HfZrO4 in Pmmn, (010) surface, 7.1 Å film | LDA | computed lowest direct bandgap 3.470 eV
Ga5AlN6 in P31m, (10-10) surface, 14.4 Å film | PBE0@PBE | computed lowest direct bandgap 3.899 eV
orthorhombic AlGaAs2 in Pmn21 | r2SCAN | computed lowest direct bandgap 1.725 eV
tetragonal Na2BrCl(110) surface in P4/mmm, 14.4 Å film | PBE0@PBE | computed lowest direct bandgap 6.600 eV
cubic boron nitride(110) surface, 10.3 Å film | GLLB-SC | computed lowest direct bandgap 5.534 eV; vs expt.: BN (hexagonal (h-BN), P63/mmc): smallest direct gap = 6.45 eV (film, doped, 300 K, photocurrent excitation spectroscopy)
InGaAl2P4 in Cm, (010) surface, 3.9 Å film | LAK | computed lowest direct bandgap 2.669 eV
zincblende indium monophosphide(110) surface in F-43m, 14.5 Å film | PBEsol | computed lowest direct bandgap 1.003 eV; vs expt.: bulk InP (cubic (-43m), F-43m): band gap = 1.35 eV
monoclinic Ga3In3Se4Te2 in Cm | PBE+D3(BJ) | computed lowest direct bandgap 0.399 eV
WMoTe4 in C2/m, sheet, 1 layer | HSE06@PBE | computed lowest direct bandgap 1.610 eV
trigonal Zn2MgS2Se(11-20) surface in P3m1, 5.9 Å film | PBE0@PBE | computed lowest direct bandgap 4.321 eV
BaBiO2Cl in Cmcm, (100) surface, 8.7 Å film | PBEsol+D3(BJ) | computed lowest direct bandgap 1.690 eV; vs expt.: bulk BaBiO2Cl (Cmcm): band gap = 3.71 eV (powder, UV-vis diffuse reflectance)
orthorhombic Zn3O2S in Imm2 | HSE06@PBE | computed lowest direct bandgap 1.631 eV
monoclinic BiIn2Ag3O6(010) surface in C2/m, 15.3 Å film | PBEsol | computed lowest direct bandgap 1.630 eV
cryolite-type ScNa3Cl6(010) surface, 7.2 Å film | RPBE | computed lowest direct bandgap 3.552 eV
CdCl2 in R-3m, sheet, 4 layers | PBE+D4 | computed lowest direct bandgap 3.604 eV; vs expt.: bulk CdCl2 (R-3m): band gap = 6.4 eV (single crystal, near-normal-incidence reflectance)
ZrSn3S8 in P2/m | HSE06@PBE | computed lowest direct bandgap 1.954 eV
trigonal Zn2AsI in P3m1 | HSE06@PBE | computed lowest direct bandgap 1.184 eV
monoclinic WMoS4 in Cm, 2D sheet, 2 layers | HSE06@PBE | computed lowest direct bandgap 2.248 eV; vs expt.: bulk Mo0.5W0.5S2 (alloy, P63/mmc): smallest direct gap = 1.86 eV (300 K, A exciton transition energy, exciton binding not added)
In3NPSb in P3m1, (11-20) surface, 6.1 Å film | WC (remark: doubtful: the gap is so narrow that the bands may be crossed or inverted) | computed lowest direct bandgap 0.506 eV
TlBi in F-43m, (110) surface, 4.8 Å film | r2SCAN+SOC | computed lowest direct bandgap 0.447 eV
SiGe in C2/m, (001) surface, 13.4 Å film, hydrogen-capped | r2SCAN | computed lowest direct bandgap 1.379 eV
monoclinic Cd4SeTe3(010) surface in Cm, 4.6 Å film | r2SCAN+D3(BJ) | computed lowest direct bandgap 2.526 eV
4H-gallium monoselenide, 2D sheet, 1 layer | r2SCAN+D3(BJ) | computed lowest direct bandgap 2.649 eV; vs expt.: GaSe (P63mc): band gap = 3.0 eV (film, 2 layers, 77 K, scanning tunnelling spectroscopy)
4H-stannic sulfide, 2D sheet, 2 layers | HSE06@PBE | computed lowest direct bandgap 2.474 eV; vs expt.: bulk SnS2 (CdI2 type (C6), P-3m1): smallest direct gap = 2.88 eV (direct transition, optical absorption)
rhombohedral Ga5P4As in R3m | HSE06 | computed lowest direct bandgap 2.190 eV; vs expt.: GaP0.8As0.2 (alloy, F-43m): smallest direct gap = 2.44 eV (polycrystal, 1e+17 carriers per cm³, 300 K, electroreflectance)
orthorhombic GaLiSSe(100) surface in Pmn21, 3.9 Å film | PBEsol | computed lowest direct bandgap 2.556 eV
α-SnO in P4/nmm, sheet, 2 layers | r2SCAN+D3(BJ) | computed lowest direct bandgap 2.571 eV; vs expt.: bulk SnO (P4/nmm): smallest direct gap = 2.27 eV
hexagonal WSi2 in P6222 | HSEsol | computed lowest direct bandgap 1.197 eV
zinc-blende BP in F-43m, (110) surface, 6.4 Å film | PBEsol+D3 | computed lowest direct bandgap 1.451 eV; vs expt.: BP (F-43m): smallest direct gap = 4.25 eV (film, photo- and electroreflectance)
rhombohedral AlGaO3 in R3m | HSE06 | computed lowest direct bandgap 3.607 eV; vs expt.: AlGaO3 (alloy, R-3c): band gap = 6.45 eV (film, XPS energy-loss onset)
P-aurous bromide, 2D sheet, 3 layers | PBE+D3(BJ) | computed lowest direct bandgap 1.608 eV
rhombohedral YAlO3 (yttrium monoaluminate) in R-3c, (11-20) face, 7.9 Å film | HSE06@PBE | computed lowest direct bandgap 5.659 eV